- indium(III) nitride (InN) (P4_2/mnm): mTASK theoretical bandgap energy 0.60 eV [measured: InN (P63mc): band gap = 0.7 eV (300 K, direct)]
- monoclinic gallia: GGA-PBEsol theoretical bandgap energy 2.21 eV [measured: band gap = 4.7 eV (β, approximate)]
- Ga2RuIr (Fm-3m): TASK theoretical bandgap energy 0.00 eV
- MgAl2O4 spinel (Fd-3m), +0.75% uniaxial strain along [111]: HSE theoretical bandgap energy 7.13 eV
- HP1-silicon disulfide (P2_1/c), +3.6% shear strain between [010] and [100]: HSE06+D3 theoretical bandgap energy 4.31 eV
- Zr2PbB (R-3m): HSE theoretical bandgap energy 0.00 eV
- InAl5PAs5 (Pmm2): LDA theoretical bandgap energy 1.21 eV
- C6H8FNSe2 (P4_1): HSE06+D3 theoretical bandgap energy 3.91 eV
- Au3In (Pmmn), +0.75% shear strain between [010] and [100]: LDA theoretical bandgap energy 0.00 eV
- Mn2B2Al MAB phase (Cmmm): r²SCAN theoretical bandgap energy 0.00 eV [measured: band gap = 0 eV (metallic, no gap)]
- MnAlSi (Pnma): HSEsol theoretical bandgap energy 1.94 eV
- 2H-CuAlO2 (P63/mmc), +1.5% biaxial strain in the (10-10) plane: LDA theoretical bandgap energy 1.76 eV
- C6H8Al2O4 (P-1), -1% uniaxial strain along [001]: B1WC theoretical bandgap energy 3.89 eV
- WHf3S4Se4 (Cc): EV93 theoretical bandgap energy 0.00 eV
- Cu2SnTe3 (Imm2), at 2 GPa: optB86b-vdW theoretical bandgap energy 0.00 eV
- Ga4Al3InAs6Sb2 (Cm): SCAN+rVV10 theoretical bandgap energy 0.41 eV
- Hf3TiO8 (R-3m), at 8 GPa: HSE theoretical bandgap energy 3.62 eV
- Ba2SrZr2TiO9 (P-3m1): HSEsol theoretical bandgap energy 4.04 eV
- CdSbSe2I (C2/m): B3PW91 theoretical bandgap energy 2.09 eV
- Ti2Ta5 (I4/mmm), -3.6% biaxial strain in the (100) plane, other dimensions held: GGA-PBEsol theoretical bandgap energy 0.00 eV
- HgWO4 (I41/a): HSE theoretical bandgap energy 3.45 eV
- tetragonal mercury oxide: LDA theoretical bandgap energy 0.00 eV [measured: HgO (Pnma): band gap = 1.9 eV (powder)]
- Ba3ZnP2O (P4/mmm): GW (G₀W₀@r2SCAN) theoretical bandgap energy 1.40 eV
- C9H7N5 (P-1), at 1.5 GPa: HSE06+D3 theoretical bandgap energy 4.65 eV
- Cd2Al2S2Se3 (P-3m1), on the lattice of Mg2Al2S2Se3: DD-RSH-CAM theoretical bandgap energy 1.72 eV
- Xe (Im-3m): LDA (VWN) theoretical bandgap energy 5.81 eV [measured: Xe (fcc, Fm-3m): band gap = 9.3 eV]
- MgHg2Be2Te5 (Imm2): SCAN theoretical bandgap energy 0.65 eV
- Zr2FeRh (Fm-3m): PBEsol+DMFT theoretical bandgap energy 0.00 eV
- C4H10N2O2 (Pnma): PBEsol+D3(BJ) theoretical bandgap energy 4.35 eV
- CdOsH6 (R-3): GGA-PBEsol theoretical bandgap energy 0.00 eV
- VCu (P4/mmm), on the lattice of VRh: HSE theoretical bandgap energy 0.00 eV
- Ag3Al5 (Cm), +2% biaxial strain in the (001) plane: HSE theoretical bandgap energy 0.00 eV